Simulation summary

| Formula | Symmetry | Theory | Formation energy [eV/atom] | lab value |
|---|---|---|---|---|
| In4Te3 | Pnnm | r2SCAN | -0.40 | formation enthalpy -235.5 kJ/mol (powder, 298.15 K, bomb calorimetry of the reaction with Te to InTe) |
| TaW3B4 | Pmm2 | PBEsol | -0.54 | - |
| Nd4ZnTe3 | Cmmm | r2SCAN+rVV10 | -1.36 | - |
| Ba3LaO4 | R-3m | r2SCAN | -2.79 | - |
| Ca2Cu2Ge3 | Cmcm | r2SCAN | -0.48 | - |
| In2MoO6 | P321 | r2SCAN+rVV10 | -1.98 | - |
| MoSi | P213 | r2SCAN | -0.32 | - |
| Ba2MgMoO6 | Fm-3m | r2SCAN+rVV10 | -2.96 | - |
| Ag5Ga2 | C2/c | r2SCAN | 0.01 | - |
| jeppeite (K2Ti6O13) | C2/m | HSEsol | -3.15 | - |
| BaTe3 | P-421m | r2SCAN+rVV10 | -1.08 | - |
| La4Bi2O9 | P1 | HSE06 | -2.68 | - |
| KCd11(CN2)12 | C2/m | B3LYP | 0.09 | - |
| C4N5S3 | P-1 | r2SCAN+rVV10 | 0.34 | - |
| double perovskite LiLa2TaO6 | - | HSEsol | -3.31 | - |
| Mg7Al8SnO8N8 | P1 | HSE06 | -1.94 | - |
| Sc3Bi2Te | P-62m | r2SCAN+rVV10 | -1.05 | - |
| Sc4Co3Pt | Pmmm | r2SCAN | -0.58 | - |
| Sc3Ag | Imma | r2SCAN | -0.13 | - |
| AgIn5Se4S4 | P-42m | r2SCAN+rVV10 | -0.64 | - |
| Nb2Fe3Co | P63/mmc | r2SCAN+rVV10 | -0.05 | - |
| CdZn4Se4S | Imm2 | HSE06 | -0.86 | - |
| Hf3PdN | Cmcm | r2SCAN | -1.17 | - |
| Y16CoSi31 | Fmm2 | r2SCAN | -0.59 | - |